[DFT-HSE06] monoclinic ordered CdGeSb₁.₅P₀.₅ (#5) (remark: doubtful: it includes the strain energy of another functional's geometry): energy of formation = -0.04 eV per atom
[CAM-B3LYP] hexagonal potassium scandium indium oxide K₂ScInO₄ (#187), +2% equibiaxial strain in (0001): theoretical band gap = 6.78 eV
[r2SCAN+SOC] monoclinic W-Co compound WCo₂ (#12), external pressure of 12 GPa: theoretical band gap = 0.00 eV
[DFT-r2SCAN] BaAl4 (I4/mmm): volume = 23.6 Å³ per atom
[HISS+SOC] monoclinic uranium cadmium oxide UCd₂O₅ (#15), (001) in-plane biaxial strain of +3%, no out-of-plane cell relaxation (remark: doubtful): mean electron mass = 9.16 electron masses
[DFT-r2SCAN] trigonal magnesium antimonate (#162): theoretical band gap = 3.01 eV [measured: MgSb2O6 (P42/mnm): band gap 4.05 eV (powder, UV-vis diffuse reflectance)]
[DFT-r2SCAN] triclinic Ga₂S₂SeTeZn (#1), uniaxial strain ∥ [001]: +1.6%, transverse dimensions constant: median energy of the optical transitions = 5.500 eV, energy relative to the unstrained cell = 1.757 meV/atom, uniaxial stress, positive in tension = 1.593 GPa
[optB88-vdW] tetragonal Fe-Pt-Ga compound FePt₂Ga (#139) (remark: doubtful: it includes the strain energy of another functional's geometry): energy of formation = -0.32 eV per atom